Computed values

A neutral As vacancy (site 1 of 3) in In3Ga3PAs5 (space group Pmm2) (24-atom cell, from the pure elements) was studied in rSCAN (remark: doubtful: it includes the strain energy of another functional's geometry), where its defect formation enthalpy ΔHf equals 2.8 eV. YSc3AlGaN6 (space group No. 5) was studied in PBE0, where its calculated E_gap equals 2.8 eV. A neutral S vacancy (site 3 of 4) in Mg8S4Se3Te (space group No. 156) (48-atom host supercell, chemical potentials taken from the elemental phases) was studied in optB88-vdW (remark: doubtful: it includes the strain energy of another functional's geometry), where its defect formation enthalpy ΔHf equals 4.5 eV. Within DFT-r2SCAN, Ga on the Si site in WSiC2 (space group No. 160) (1 out of 7) is found to have a lattice constant a of 3.136 Å, a c lattice constant of 16.62 Å, an average distance from the dopant site to its 4 nearest neighbors of 2.063 Å and a per-atom volume change ΔV/V0 of 1.538 %. Within SevenNet-0 (machine-learned potential), a neutral Si vacancy (site 1 of 3) in SnSiC2 (space group No. 156) (36-atom host supercell, chemical potentials taken from the elemental phases) is found to have a defect formation enthalpy ΔHf of 7.2 eV. Within PBE+D3(BJ), a neutral Sn vacancy (next to 3 S and 3 Te) in Sn2S3Te (space group No. 156) (24-atom host supercell, chemical potentials taken from the elemental phases) is found to have a defect formation enthalpy ΔHf of 1.4 eV. The (100) surface of In2Al3P5 (space group Imm2) (6.0 Å film) was studied in MACE-MPA-0 (machine-learned potential), where its surface energy per unit area equals 0.7 J/m^2. Within DFT-r2SCAN, Sc4InGaAl2O12 (space group R3) (remark: doubtful: it includes the strain energy of another functional's geometry) is found to have an energy relative to the composition-weighted average of Sc2InAlO6 and Sc2GaAlO6 in their R3 forms of -8.597 meV/atom. Within DFT-r2SCAN, a neutral Hf vacancy (next to 2 C and 4 N) in Hf2Ti4C3N3 (space group No. 8) (36 atoms/cell) is found to have an average DOS within approximately ±0.4 eV of the Fermi level of 0.229 states/eV per atom. A (110)-oriented surface of orthorhombic tridymite (silica) (space group No. 20) (film thickness 8.7 Å) was studied in HSE06@PBE, where its calculated min. direct gap equals 7.175 eV. Measurements on bulk SiO2 (P42/mnm) find an optical gap of 8.75 eV (single crystal, 290 K, optical absorption threshold). A (010)-oriented surface of beta-NaFeO2-type magnesium silicon nitride (film thickness 13.0 Å) was studied in HSE06@PBE, where its electron affinity equals 2.2 eV. Within r2SCAN+SOC, a two-dimensional (2D) nanosheet of In4Te2SeS (space group No. 6) (2 monolayers) is found to have a directional harmonic mean hole mass ⟨1/mh*⟩⁻¹ of 1.839 m_0.